When Zn4SrSb4 [I4/m] is calculated with DFT-PBEsol, the volume per atom is 22.8 Å^3/atom. When ZnPb5Se6 [C2/m] (under uniaxial strain of +3% in the [001] direction) is calculated with DFT-PBEsol, the volume per atom is 27.1 Å^3/atom. When CdSnMg2S4 [C2/m] (lattice parameters set to Mg2SnCdSe4 values) is calculated with DFT-PBEsol, the θ_D from elastic constants is 285.3 K. We ran hybrid DFT (HSE06) on ordered Ga0.8Al0.2As0.6Sb0.4 [Imm2] (biaxial ε_∥ = -0.75%, (100) plane) and found that its longest center-to-vertex distance in the Sb coordination polyhedron is 2.609 Å and its relative change in the (100) interplanar spacing is 0.412 %. We ran HSE06@PBE on Sn2Pb2GeSTe4 [Imm2] and found that its theoretical lowest direct bandgap is 0.952 eV. We ran non-SCC DFTB (tight binding) on SiO2 [Ama2] and found that its volume per atom is 14.1 Å^3/atom. Experimentally, SiO2 (P3121) has a volume of 12.56 Å³/atom (diffraction). When Ti2GaCuS6 [R3] is calculated with hybrid DFT (HSE06), the theoretical lowest direct bandgap is 1.017 eV. We ran r2SCAN+D3(BJ) on laitakarite (Bi4Se3) (under uniaxial strain of +1.2% in the [11-20] direction) and found that its average lateral strain is -0.455 %.